Calculated properties

- TaCl3 in C2/m: vdW-DF3-opt2 formation enthalpy -1.38 eV/atom; vs experimental value: TaCl3 (phase not stated): formation enthalpy -130.5 kcal/mol (298 K)
- hexagonal GaS: r²SCAN0 formation enthalpy -0.84 eV/atom; vs experimental value: formation enthalpy -196 kJ/mol
- Cs2MgGe3Se8 in P2_12_12_1: rev-vdW-DF2 formation enthalpy -0.72 eV/atom
- cubic Ag2MoO4: PBE0 formation enthalpy -1.19 eV/atom; vs experimental value: formation enthalpy -840.9 kJ/mol
- ThOS in P4/nmm: revPBE formation enthalpy -2.89 eV/atom
- AlI3 in P2_1/c: r²SCAN0 formation enthalpy -0.85 eV/atom; vs experimental value: formation enthalpy -313.8 kJ/mol, or -0.8131 eV/atom (298.15 K, evaluated thermochemical table)
- TiFe in Pm-3m: optB88-vdW formation enthalpy -0.48 eV/atom; vs experimental value: formation enthalpy -45 kJ/mol (298 K, solution calorimetry in liquid Al)
- CsErZnTe3 in Cmcm: PBE+D3 formation enthalpy -1.07 eV/atom
- Sr2SnS3F2 in Pnma: HSE06, corrected for spin-orbit coupling formation enthalpy -2.30 eV/atom
- chalcopyrite AgGaTe2: PBE+D3 formation enthalpy -0.20 eV/atom; vs experimental value: formation enthalpy -140.2 kJ/mol
- K2FeGe3Se8 in P2_1: vdW-DF3-opt2 formation enthalpy -0.50 eV/atom
- PdSe in P4_2/mbc: MS2 formation enthalpy -0.32 eV/atom
- FeOCl in Pmmn: BEEF-vdW formation enthalpy -1.14 eV/atom; vs experimental value: formation enthalpy -408.4 kJ/mol (rhombic, 298 K)
- Sn4As3 in R-3m: r²SCAN+D3 formation enthalpy -0.08 eV/atom
- columbite-type CaNb2O6: LAK formation enthalpy -3.20 eV/atom; vs experimental value: formation enthalpy -2675.2 kJ/mol (298 K)
- VCo3 in P6_3/mmc: rev-vdW-DF2 formation enthalpy -0.21 eV/atom
- rhombohedral TiF3 in R-3c: r²SCAN0 formation enthalpy -3.93 eV/atom; vs experimental value: formation enthalpy -1435.5 kJ/mol (298.15 K)
- wolframite-type MgMoO4: HSE06 hybrid DFT formation enthalpy -2.28 eV/atom; vs experimental value: MgMoO4 (C2/m): formation enthalpy -1400 kJ/mol (298 K, Kubaschewski's thermochemical tables)
- α-WB: B3LYP formation enthalpy -0.23 eV/atom; vs experimental value: formation enthalpy -63 kJ/mol, or -0.326 eV/atom (α, tetragonal Bg α-MoB-type, 298 K)
- chalcopyrite TlCuSe2: r²SCAN+rVV10 formation enthalpy -0.28 eV/atom; vs experimental value: formation enthalpy -0.2519 eV/atom (298 K, EMF with liquid electrolyte)
- spinel MnCr2S4: HSE06 hybrid DFT formation enthalpy -1.14 eV/atom
- filled skutterudite CeFe4P12 in Im-3: HSE06 hybrid DFT formation enthalpy -0.47 eV/atom
- PrH2 in Fm-3m: OFR2 formation enthalpy -0.69 eV/atom; vs experimental value: formation enthalpy -207.9 kJ/mol
- Ca2Ge in Pnma: vdW-DF3-opt2 formation enthalpy -0.69 eV/atom
- ScCl3 in R-3: r2SCAN meta-GGA formation enthalpy -2.44 eV/atom; vs experimental value: formation enthalpy -2.444 eV/atom (298 K, solution calorimetry)
- ErPt3 in Pm-3m: DFT-LDA formation enthalpy -1.10 eV/atom; vs experimental value: formation enthalpy -374.4 kJ/mol, or -0.9701 eV/atom (powder, direct synthesis calorimetry)
- double perovskite Ba2ZnWO6: B3LYP formation enthalpy -2.64 eV/atom
- Ba2B6O9(OH)4 in P21: HSE06 hybrid DFT formation enthalpy -2.37 eV/atom
- FeGe(OH)6 in P1: revPBE formation enthalpy -0.99 eV/atom
- alpha-MoSi2 in I4/mmm: RPBE formation enthalpy -0.46 eV/atom; vs experimental value: formation enthalpy -131 kJ/mol (298 K, thermochemical tables)
- orthorhombic YF3: vdW-DF2 formation enthalpy -4.47 eV/atom; vs experimental value: formation enthalpy -4.4535 eV/atom (298 K)
- weissbergite (TlSbS2) in P-1: HSE06, corrected for spin-orbit coupling formation enthalpy -0.32 eV/atom